When AuSn in No. 191 (superlattice, 1/1 stacking) is calculated with HSE, the N(E) within ~0.4 eV of E_F is 0.400 states/eV per atom.

When InPdNiCoSb in No. 26 (superlattice, 2/2 stacking) is calculated with GGA-PBEsol (remark: doubtful), the total magnetic moment per atom is 0.07 μB/atom.

We ran GGA-PBEsol on Mo3Cr3Ge2 in No. 155 (superlattice, 1/1 stacking) and found that its v_t (polycrystal) is 3.728 km s⁻¹ and its Debye temperature derived from elastic moduli is 522.6 K.

We ran MACE-MPA-0 (machine-learned potential) on Al3CuPt4 in No. 47 and found that its Hill shear modulus is 67.88 GPa, its aggregate Young's modulus Y (VRH) is 183.6 GPa, its ω_max(Γ) of the simulation cell is 289.4 cm-1, its ν (Hill average) is 0.352, its isotropic aggregate V_P is 4.707 km s⁻¹ and its v_t (polycrystal) is 2.248 km s⁻¹.

When FeCoRuGe in R-3m (2 + 2 superlattice) is calculated with r²SCAN, the E_form is -0.20 eV/atom.

When GaInCu2Ag2Sc2 in No. 115 (superlattice, 2/2 stacking) is calculated with v2-sregTM, the calculated VBM–CBM gap is 0.00 eV.

When SnSeS in No. 156 (superlattice, 4/4 stacking) is calculated with HSE06+D3, the hole effective mass m_h* harmonically averaged over directions is 0.528 mₑ.

We ran HSE03 on Cu5RhMoTa in No. 38 (superlattice, 1/1 stacking) and found that its N(E) within ~0.4 eV of E_F is 0.582 states/eV per atom.

We ran HSE on Al4In2YGd in No. 123 (superlattice, 2/2 stacking) and found that its calculated VBM–CBM gap is 0.00 eV.

When triiron carbide in No. 182 is calculated with r2SCAN-L, the N(E) within ~0.4 eV of E_F is 0.705 states/eV per atom, the spin polarization near E_F is -31.81 % and the maximum local spin moment is 2.087 Bohr magnetons.

When RuFeV2Ta4 in No. 123 (superlattice, 2/2 stacking) is calculated with r²SCAN (remark: doubtful), the average volume per atom is 15.3 A^3/atom.

When Cu4PbCaO6 in No. 25 (superlattice, 1/1 stacking) is calculated with HSE, the average volume per atom is 13.4 A^3/atom.

We ran vdW-DF2 on C15 V2Zr in No. 227 and found that its bulk elastic modulus is 129 GPa. Experimentally, V2Zr (Fd-3m) has a bulk modulus of 135.1 GPa (resonant ultrasound spectroscopy).

When Sn4AgCuZrHf in No. 25 (superlattice, 1/1 stacking) is calculated with PET-OMat-S (machine-learned potential), the E_form is -0.24 eV/atom.

We ran r²SCAN on AuLiP2 in No. 9 and found that its calculated VBM–CBM gap is 0.39 eV.

We ran HSE on Bi2HgAgSr2 in No. 156 (superlattice, 2/2 stacking) and found that its E_form is -0.65 eV/atom.

We ran LAK on Hf2FeIr in Fm-3m and found that its N(E) within ~0.4 eV of E_F is 0.456 states/eV per atom, its spin polarization near E_F is 20.43 % and its maximum local spin moment is 1.981 Bohr magnetons.

We ran HSE on BaKSb in No. 194 and found that its C44 is 16.98 GPa, its ν (Hill average) is 0.260, its isotropic aggregate V_P is 3.162 km s⁻¹, its v_t (polycrystal) is 1.800 km s⁻¹ and its Debye temperature derived from elastic moduli is 175.6 K.

We ran GGA-PBEsol on NbRu2Al in P4/mmm and found that its N(E) within ~0.4 eV of E_F is 0.222 states/eV per atom.

We ran r2SCAN+D3(BJ) on GeSe2 in I-42d (remark: doubtful: it includes the strain energy of another functional's geometry) and found that its E_form is -0.30 eV/atom. Experimentally, GeSe2 (phase not stated) has a formation enthalpy of -90 kJ/mol (298 K).

When Pd4Ag2ZnHg in Pmma (2 + 2 superlattice) is calculated with HSE, the N(E) within ~0.4 eV of E_F is 0.207 states/eV per atom.

When MnTe in Fm-3m is calculated with r²SCAN (remark: not the ground state), the N(E) within ~0.4 eV of E_F is 0.402 states/eV per atom, the spin polarization near E_F is -2.75 % and the maximum local spin moment is 4.328 Bohr magnetons. Experiment gives MnTe (NiAs type, P63/mmc) an ordered moment of 5 μB (for Mn).

When GaAlCu2Co2Ru2 in No. 99 (superlattice, 2/2 stacking) is calculated with GGA-PBEsol, the total magnetic moment per atom is 0.41 μB/atom.

We ran v2-sregTM on Al2PtIr in No. 225 (superlattice, 1/1 stacking) and found that its N(E) within ~0.4 eV of E_F is 0.533 states/eV per atom.

When CaHfSb2 in R-3m is calculated with HSE, the calculated VBM–CBM gap is 0.00 eV.

We ran mBEEF on Y2TaNbO8 in I-4 (1 + 1 superlattice) (remark: doubtful: it includes the strain energy of another functional's geometry) and found that its E_form is -3.53 eV/atom.

We ran HSE on C15 LaOs2 in Fd-3m and found that its N(E) within ~0.4 eV of E_F is 0.847 states/eV per atom.

When AuCuSc4Hf2 in No. 47 (superlattice, 2/2 stacking) is calculated with r²SCAN, the E_form is -0.24 eV/atom.

When SnNiSrGe2 in No. 107 is calculated with PET-OMat-S (machine-learned potential), the Hill shear modulus is 29.05 GPa, the aggregate Young's modulus Y (VRH) is 76.05 GPa, the C11 is 98.52 GPa, the C12 is 53.90 GPa, the C13 is 45.11 GPa and the C33 is 111.5 GPa.

When TiO2-II in Pbcn is calculated with GGA-PBEsol, the median energy of optical transitions is 4.928 eV.

We ran RPA@PBEsol on Ta2VRu in P4/mmm (remark: doubtful: it includes the strain energy of another functional's geometry) and found that its E_form is -0.32 eV/atom.

When Zr3SiB in No. 63 is calculated with PET-OMat-S (machine-learned potential), the E_form is -0.65 eV/atom.